First-principles data

PBEsol run on AlSb (space group F-43m) finished: mean atomic volume = 29.2 A^3/atom [experiment: volume = 28.86 Å³/atom (diffraction)]
MACE-MPA-0 (machine-learned potential) run on tetragonal Ge3Si (space group P-4m2), +1.5% biaxial strain in the (001) plane finished: mean atomic volume = 22.8 A^3/atom
PBEsol run on B2 CoAl (space group Pm-3m), at 12 GPa finished: mean atomic volume = 10.6 A^3/atom
r2SCAN run on tetragonal MgPbSe2 (space group P4/mmm) finished: mean atomic volume = 25.6 A^3/atom